{"formula": "Hf2SiO", "sg": "P6_3/mmc, #194", "case": "(0001) biaxial strain, ε = +0.5%", "xc": "r²SCAN", "remark": "without LO-TO splitting", "highest zone-center phonon frequency [cm⁻¹]": 454}
{"formula": "CaLaRu2Sn2", "sg": "P4mm, #99", "xc": "MACE-MPA-0 (machine-learned potential)", "shear modulus (Hill average) [GPa]": 29.07, "Young's modulus (Hill average) [GPa]": 74.91, "elastic constant C11 [GPa]": 106.2, "elastic constant C12 [GPa]": 48.61, "elastic constant C13 [GPa]": 36.39, "elastic constant C33 [GPa]": 83.19}
{"formula": "AgCNS", "sg": "R3m, #160", "case": "+1.5% strain applied along the [1-100] axis", "measured": "unstrained AgCNS (C2/c): volume 18.00 Å³/atom (293 K, diffraction)", "xc": "MACE-MPA-0 (machine-learned potential)", "volume [Å³ per atom]": 23.3}
{"formula": "ordered In0.5Al0.5Sb", "sg": "P3m1, #156", "xc": "r²SCAN", "lattice constant a [Å]": 4.487, "lattice constant c [Å]": 7.402, "density [g/cm³]": 4.958, "mean distance to the nearest neighbour [Å]": 2.719, "shortest distance from Sb to its first shell of neighbours [Å]": 2.681, "longest distance from Sb to its first shell of neighbours [Å]": 2.839}
{"formula": "MnFe2Pt3", "sg": "P2/m", "xc": "r²SCAN", "remark": "not the ground state", "density of states within about 0.2 eV of the Fermi level [states/eV per atom]": 0.463, "spin polarisation near the Fermi level [%]": -39.02, "largest spin moment on one atom [μB]": 4.042}
{"formula": "CaMgScWO6", "sg": "Cm, #8", "xc": "HSE06", "theoretical band gap [eV]": 0.00}
{"formula": "Ga2TeS5", "sg": "P1", "xc": "PBEsol", "remark": "doubtful: two programs disagree under PBEsol", "hole mass (harmonic mean over directions) [m_e]": 1.399}
{"formula": "PtPd2", "sg": "Cmcm", "case": "-3% uniaxial strain along [001]", "xc": "PBEsol", "volume [Å³ per atom]": 14.6}
{"formula": "LiCaRuGa3", "sg": "R3m, #160", "xc": "PET-OMAD-S (machine-learned potential)", "formation energy [eV per atom]": -0.39}
{"formula": "Sc2O2IBr", "sg": "C2/m, #12", "xc": "HSE06+D3(BJ)", "highest zone-centre vibration of the computed cell [cm⁻¹]": 610.5}
{"formula": "MgTaN2", "sg": "R-3m, #166", "xc": "RPA@r2SCAN", "remark": "doubtful: it includes the strain energy of another functional's geometry", "formation energy [eV per atom]": -1.18}
{"formula": "PdRh2", "sg": "Immm, #71", "xc": "r²SCAN", "density of states within about 0.2 eV of the Fermi level [states/eV per atom]": 1.714, "mean Fermi velocity [10⁵ m/s]": 3.193, "Drude plasma energy (mean over directions) [eV]": 6.730, "resistivity times mean free path, ρλ (mean over directions) [10⁻¹⁶ Ω m²]": 4.426}